First-principles data

According to CHGNet 0.3.0 (machine-learned potential), Si2GeO6 (C222) has a mean atomic volume of 15 Å^3/atom.

According to PBE, Ga4YN5 (R-3m) has a mean atomic volume of 11 Å^3/atom.

According to r²SCAN, delta-TaN (Fm-3m) has a mean atomic volume of 11 Å^3/atom. When TaN (P6/mmm) is measured, the volume is 11.31 Å³/atom (diffraction).

At the Tersoff (force field) level, 4H-Ge shows a mean atomic volume of 23 Å^3/atom. Measurements on Ge (Fd-3m) find a volume of 22.63 Å³/atom (diffraction).

According to PET-MAD-S 1.6 (machine-learned potential), Sc2AlN3 (Immm) (uniaxial [001] strain of +1%) has a mean atomic volume of 10 Å^3/atom.

At the PBEsol level, AlGaIn2P4 (Cm) shows a mean atomic volume of 23 Å^3/atom.

According to WC, GaInZnTe4 (C2) (+3% equibiaxial strain in (001)) has a mean atomic volume of 32 Å^3/atom.

At the PET-OMat-S (machine-learned potential) level, full-Heusler GaCrCo2 shows a mean atomic volume of 12 Å^3/atom. When it is measured, the volume is 12.23 Å³/atom (diffraction).

According to LDA, ordered MoS1.5Te0.5 (Imm2) has a mean atomic volume of 19 Å^3/atom.

According to PET-OMat-S (machine-learned potential), Al5GaP3Sb3 (Cm) (uniaxial [010] strain of +2%) has a mean atomic volume of 26 Å^3/atom.

At the PBE level, Al2W3Ti3C4 (P-3m1) (-1.5% equibiaxial strain in (10-10)) shows a mean atomic volume of 12 Å^3/atom.

At the PBE+rVV10L level, WVN2 (Pmm2) shows a mean atomic volume of 9 Å^3/atom.